First-principles data

Within PBE+D3(BJ), diindium trisulfide in R-3m (+2% [1-100] uniaxial strain, lateral dimensions fixed) is found to have a mean nearest-neighbour distance of 2.588 Å, a minimum distance from In to its nearest neighbors of 2.529 Å and a first-shell In bond distance (max.) of 2.883 Å.
Mg1 O2 Zn1 in P-4m2 ((100) biaxial strain, ε∥ = +2.4%, ε⊥ = 0) was studied in GW (G0W0 from PBE), where its theoretical energy band gap equals 3.3 eV. As measured, Mg1 O2 Zn1 (alloy, P63mc) has a band gap of 4.5 eV (film).